- NbGaSr2O6 in No. 225: hybrid DFT (HSE06) theoretical band gap 5.0 eV; vs measured: NbGaSr2O6 (I4/m): band gap = 3.8 eV (powder, diffuse reflectance)
- Cd2ScLaCs2S6 in No. 38, 2/2 superlattice: hybrid DFT (HSE06) theoretical band gap 3.3 eV